First-principles data

Compound & Space group & Case & expt. & Theory & Volume per atom [Å³/atom] \\
\hline
monoclinic SrPbCdO$_{2}$ICl & Cm & - & - & r2SCAN meta-GGA & 24.5 \\
orthorhombic TaAl$_{2}$ & Cmcm & - & - & DFT (PBEsol) & 16.1 \\
full-Heusler Ba$_{2}$AuSb & - & - & - & vdW-DF2 & 38.6 \\
orthorhombic BaAlGaSe$_{4}$ & Ama2 & uniaxial strain ∥ [001]: +1.5% & - & DFT (PBEsol) & 28.2 \\
tetragonal La$_{2}$AsSe & P4/mmm & - & - & PET-OMAD-S (machine-learned potential) & 28.2 \\
herzenbergite (tin monosulfide) & - & - & volume 24.54 Å³/atom (diffraction) & optB86b-vdW & 24.4 \\
CaCuO2 & Cmmm & - & - & r2SCAN meta-GGA & 11.6 \\
Ca2ZnHgAs2 & Cm & - & - & r²SCAN+rVV10+SOC & 23.7 \\
hexagonal Ti$_{5}$In & P-62m & biaxially strained by -1% in the (0001) plane & - & r2SCAN meta-GGA & 17.6 \\
GeSe2 & P3121 & - & - & r2SCAN meta-GGA & 27.4 \\
B20 ruthenium monosilicide & - & uniaxial strain ∥ [001]: -3% & - & CHGNet 0.3.0 (machine-learned potential) & 13.1 \\
monoclinic Tl$_{2}$PdHgF$_{6}$ & C2/m & - & - & r2SCAN meta-GGA & 17.5 \\
tetragonal RhPt$_{2}$Zn & I-4m2 & - & - & TM & 14.3 \\
tetragonal Ba$_{2}$Y$_{2}$LiAg$_{3}$ & I4mm & uniaxial strain ∥ [001]: -1.5% & - & SOGGA11 & 30.9 \\
tetragonal RbLiZnO$_{2}$ & I-4m2 & - & - & SevenNet-l3i5+D3(BJ) (machine-learned potential) & 14.1 \\
CdSnPAs & I212121 & - & - & DFT (PBEsol) & 26.4 \\